Simulation summary

According to PBEsol, simple cubic antimony (under 1 GPa pressure) has an avg. Fermi velocity vF of 16.21 10⁵ m/s.
According to PET-OMAD-S (machine-learned potential), Y2NP (#166) has a V/N of 17.8 Å³/atom.
At the PBE0@PBE level, Sn3HfO8 (#21) shows a theoretical Eg^dir of 5.022 eV.
According to GFN1-xTB (tight binding), NbW2MoS8 (P3m1) (+2% biaxial strain in the (0001) plane, other dimensions held) has a D(E) averaged from about 0.4 eV below to about 0.4 eV above EF of 0.257 states/eV per atom, a ΔE vs. the undeformed cell of 8.638 meV per atom and an average in-plane stress (tensile positive) of 3.833 GPa.
According to optB86b-vdW, AlB12C2 (#166) has a D(E) averaged from about 0.4 eV below to about 0.4 eV above EF of 0.135 states/eV per atom.
According to PBE, hafnium titanate (#7) has a harmonic mean of the directional hole effective masses of 1.265 mₑ.
According to PBEsol, TiGeSi (#43) (+1.5% axial strain along [010] at fixed cross-section) has a D(E) averaged from about 0.2 eV below to about 0.2 eV above EF of 0.378 states/eV per atom, a ΔE vs. the undeformed cell of 3.963 meV per atom and a σ_uniaxial (tensile > 0) of 5.502 GPa.
At the PBE level, GeSn3O8 (#115) shows a Debye temperature from elastic wave velocities of 418.1 K.
In experiments on CrVO4 (Cmcm), the volume is 11.38 Å³/atom (diffraction). According to PET-OMat-S (machine-learned potential), orthorhombic CrVO4 (Cmcm) has a V/N of 12.3 Å³/atom.
According to PBEsol, Li5Cl4Br (#139) (under 8 GPa pressure) has a harmonic mean of the directional hole effective masses of 0.794 mₑ.
At the PBE level, MoWCa2O8 (#5) ((010) biaxial strain, ε = -1%) (remark: doubtful) shows an electron band mass of 3.78 mₑ.
At the r2SCAN+rVV10 level, TiNb2TaC4 (P2/m) (+1.2% uniaxial strain along [010]) shows a D(E) averaged from about 0.2 eV below to about 0.2 eV above EF of 0.335 states/eV per atom, a ΔE vs. the undeformed cell of 2.494 meV per atom and a σ_uniaxial (tensile > 0) of 5.960 GPa.
According to PBEsol, CuCo2Ti (#156) has a D(E) averaged from about 0.2 eV below to about 0.2 eV above EF of 0.955 states/eV per atom, an avg. Fermi velocity vF of 2.443 10⁵ m/s, a spin polarization near EF of -31.05 % and a highest spin magnetic moment among all atomic sites of 1.581 μB.
According to PBE, half-Heusler SnAuMg has a lowest zone-centre optic mode frequency (negative when imaginary) of 124.0 cm-1.
At the PET-OMat-S (machine-learned potential) level, Al3Co2NbTi2 (#25) shows a modulus of rigidity (Hill average) of 56.97 GPa, a VRH Young's modulus of 149.7 GPa, a νH of 0.314, a longitudinal sound velocity vl (polycrystalline) of 6.182 km s⁻¹, a transverse acoustic velocity vT in polycrystalline form of 3.220 km s⁻¹ and a Debye temperature from elastic wave velocities of 438.5 K.
According to PBE, NbZrBa2O6 (#123) (+1% uniaxial strain parallel to [100]) has a lattice parameter c of 8.343 Å, a density of 6.295 g/cm3, an average nearest-neighbor distance of 2.243 Å, a shortest O–neighbor distance in the first coordination shell of 2.036 Å, a first-shell O bond distance (max.) of 2.136 Å and a ⟨ε⊥⟩ of -0.231 %.
Measurements on unstrained ZrCl3 (C2/m) find a volume of 40.84 Å³/atom (diffraction). At the PBE+D3(BJ) level, ZrCl3 (P63/mcm) (-1% biaxial strain in the (11-20) plane) shows a V/N of 25.7 Å³/atom.
At the PBEsol level, NbRuSr2O6 (#87) ((001) biaxial strain, ε = +1.6%) shows a theoretical band gap of 0.00 eV.
When AgZn (Pm-3m) is measured, the volume is 15.72 Å³/atom (diffraction). According to r2SCAN+D3(BJ)-ATM, β′-AgZn (Pm-3m) has a V/N of 15.3 Å³/atom.
According to PBEsol, SnZrPb2O6 (#107) has a theoretical band gap of 2.26 eV.
At the CHGNet 0.3.0 (machine-learned potential) level, HZO (#14) ((001) biaxial strain, ε = -3%) shows a V/N of 12.6 Å³/atom.
At the HSE06 level, a 2D slab of BiSbSe3 shows a theoretical band gap of 1.10 eV.
At the PBE level, a 2D slab of Sn4S3Se (remark: doubtful) shows an E_vac − E_CBM of 3.34 eV.
At the SevenNet-0+D3(BJ) (machine-learned potential) level, Hf2ZrBa3O9 (#164) shows an elastic stiffness c44 of 104.7 GPa.
At the PET-MAD-S 1.6 (machine-learned potential) level, SbB5N6 (#156) (remark: doubtful: it includes the strain energy of another functional's geometry) shows an E_f of -0.58 eV per atom.
According to LDA, Pb2Se2VO8Cl (#4) (under 6 GPa pressure) has an electron band mass of 1.94 mₑ.
According to HSE06, a 2D slab of iron(II) iodide (biaxial in-plane strain ε = +2%) (remark: not the ground state; doubtful: the run may have ended in a false, metastable or unconverged electronic or spin state) has a theoretical band gap of 0.00 eV.
At the PBE level, RuPbSr2O6 (#87) shows a magnetic moment of 0.25 μB/atom.
According to PET-OMAD-S (machine-learned potential), MoTaGe2Si2 (#8) has an E_f of -0.38 eV per atom.
At the LDA level, PdPtAu2 (P-6m2) shows an E_f of 0.01 eV per atom.
At the GW (G0W0@PBE) level, Al2PAs (#160) shows a theoretical band gap of 2.05 eV.
According to PBEsol, Pb2BiVO6 (P4/mmm) (at 6 GPa) (remark: not the ground state) has a D(E) averaged from about 0.2 eV below to about 0.2 eV above EF of 0.276 states/eV per atom, a spin polarization near EF of 79.95 % and a highest spin magnetic moment among all atomic sites of 0.989 μB.